Calculated properties

We ran rev-vdW-DF2 on PdSe2 (palladium diselenide) (P6_3/mmc) and found that its heat of formation is 0.0 eV per atom.
We ran optB86b-vdW on Mo3WS6Se2 (Pm) (remark: doubtful: it includes the strain energy of another functional's geometry) and found that its heat of formation is -0.9 eV per atom.
We ran DFT (PBEsol) on Li16Sb2N8O (R-3) and found that its average electron effective mass is 0.41 m₀.
We ran PET-OMat-S (machine-learned potential) on NiCoHf2Si2 (R3m) and found that its elastic stiffness constant C44 is 80.92 GPa, its ν_VRH is 0.290, its speed of sound (longitudinal, polycrystalline) is 5.237 km s⁻¹, its polycrystalline transverse sound velocity is 2.846 km s⁻¹ and its Debye temperature from elastic constants is 374.7 K.
We ran PET-OMat-S (machine-learned potential) on FeNiLuO4 (R3m) and found that its volume is 12 A^3/atom.
We ran DFT-LDA on SnTiBa2O6 (P4/mmm) ((001) biaxial strain, ε_∥ = +1.5%, ε_⊥ = 0) and found that its E(ε) − E(0) is 7.695 meV atom⁻¹ and its average in-plane stress (σ_xx + σ_yy)/2 (tensile > 0) is 6.101 GPa.
When ZrHfSSe3 (P3m1) ((0001) biaxial strain, ε_∥ = +1.5%, ε_⊥ = 0) is calculated with PBE+D3(BJ), the calculated direct band gap is 0.941 eV.
We ran DFT (PBEsol) on ordered In0.5Al1.5O3 (R3) ((10-10) biaxial strain, ε = +1.5%) and found that its calculated direct band gap is 3.568 eV.
When MoSSe (P3m1) ((0001) biaxial strain, ε = +0.5%) is calculated with PBE+D3(BJ), the lattice parameter a is 3.227 Å, the c-axis length is 24.74 Å, the density is 6.162 g/cm^3, the average distance from each atom to its closest neighbor is 2.457 Å, the minimum distance from Se to its nearest neighbors is 2.517 Å and the distance from Se to its farthest first-shell neighbor is 2.527 Å. In the lab, MoSSe (P3m1) shows a = 3.25 Å (film, 1 layer, 13 K, STM height profile).
We ran DFT (PBEsol) on MoVTaO8 (Cm) (uniaxial strain ∥ [001]: +1%) and found that its average electron effective mass is 1.14 m₀.
When Ga3InSe3S (P3m1) is calculated with rev-vdW-DF2, the volume is 25 A^3/atom.
We ran PBE+D3(BJ) on NbSSe (P-6m2) (-1.5% uniaxial strain along [0001]) and found that its volume is 19 A^3/atom.
We ran GW (G₀W₀@PBE) on SnAl2ZnN4 (Pm) and found that its calculated E_g is 1.8 eV.
We ran DFT (PBE) on Ag6TeSe5 (P3m1) ((0001) biaxial strain, ε = -3%) and found that its density of states within about 0.4 eV of the Fermi energy is 0.346 states/eV per atom, its E(ε) − E(0) is 11.16 meV atom⁻¹ and its average in-plane stress (σ_xx + σ_yy)/2 (tensile > 0) is -2.148 GPa.
We ran GLLB-SC on ordered MoS1.5Se0.5 (P3m1) and found that its calculated direct band gap is 1.613 eV.
We ran DFT (PBEsol) on ordered TiSi0.5Ge0.5 (Pmmm) ((001) biaxial strain, ε = -0.5%) and found that its lattice parameter a is 3.609 Å, its cell parameter along the b axis is 3.754 Å, its c-axis length is 4.385 Å, its density is 5.491 g/cm^3, its average distance from each atom to its closest neighbor is 2.604 Å and its minimum distance from Si to its nearest neighbors is 2.604 Å.
We ran HSE06+D3(BJ) on Hg3S2Se (I-4m2) (lattice fixed to that of Cd3S2Se) and found that its calculated E_g is 0.2 eV.
We ran CHGNet 0.3.0 (machine-learned potential) on MnTiPb2O6 (P4/mmm) (uniaxial strain ∥ [110]: -0.8%) and found that its volume is 12 A^3/atom.
When CdSnO2 (Pm) (lattice fixed to that of SnZnO2) is calculated with DFT (PBE), the density of states within about 0.4 eV of the Fermi energy is 0.086 states/eV per atom.
We ran DFT-LDA on SnCuAg2 (P2_1/m) ((100) biaxial strain, ε = +3%) and found that its calculated E_g is 0.0 eV.
When cubic perovskite caesium magnesium fluoride is calculated with DFT-LDA, the volume is 14 A^3/atom.
When NiCo9Al2 (P-3m1) (at 2.5 GPa) is calculated with DFT (PBEsol), the density of states within about 0.4 eV of the Fermi energy is 1.240 states/eV per atom, the spin polarisation of the electronic states near the Fermi level is -66.48 % and the largest atomic spin magnetic moment is 1.766 μB.
We ran r2SCAN meta-GGA on a nanosheet of NbLaSe6 and found that its density of states within about 0.2 eV of the Fermi energy is 0.280 states/eV per atom.
We ran PET-OMAD-S (machine-learned potential) on Ga3As2Bi (I-4m2) and found that its lowest zone-center optical phonon frequency (negative if imaginary) is 46.93 cm-1.
We ran DFT-LDA on 2H-tungsten(IV) selenide and found that its volume is 20 A^3/atom. Experimentally, it has a volume of 20.15 Å³/atom (diffraction).
When InScCs2Br6 (Fm-3m) is calculated with DFT (PBE), the calculated direct band gap is 2.375 eV.
We ran DFT (PBE) on H2TaNbO6 (R3) and found that its lowest zone-center optical phonon frequency (negative if imaginary) is -1472 cm-1.
We ran rev-vdW-DF2 on ordered WSe0.5Te1.5 (P3m1) and found that its isotropic shear modulus μ (Hill approximation) is 30.79 GPa, its VRH-averaged elastic modulus E is 74.26 GPa, its elastic stiffness constant C11 is 143.4 GPa, its elastic stiffness constant C12 is 30.14 GPa and its elastic stiffness constant C13 is 11.66 GPa.
We ran DFT (PBEsol) on In2GaAl3P6 (P-4m2) and found that its lattice parameter a is 3.956 Å, its c-axis length is 16.80 Å, its density is 3.575 g/cm^3, its average distance from each atom to its closest neighbor is 2.400 Å, its minimum distance from Ga to its nearest neighbors is 2.385 Å and its distance from Ga to its farthest first-shell neighbor is 2.385 Å.
When Zn3Hg2SeTe4 (Imm2) ((001) biaxial strain, ε = +3%) is calculated with DFT-LDA, the lattice parameter a is 4.434 Å, the cell parameter along the b axis is 4.452 Å, the c-axis length is 29.29 Å, the density is 6.815 g/cm^3, the average distance from each atom to its closest neighbor is 2.635 Å and the minimum distance from Zn to its nearest neighbors is 2.501 Å.
When VMoN2 (P-6m2) (-1.5% biaxial strain in the (0001) plane) is calculated with r2SCAN meta-GGA, the volume is 9 A^3/atom.
We ran PBEsol0 on Al2TeSe (R3m) and found that its calculated E_g is 2.1 eV.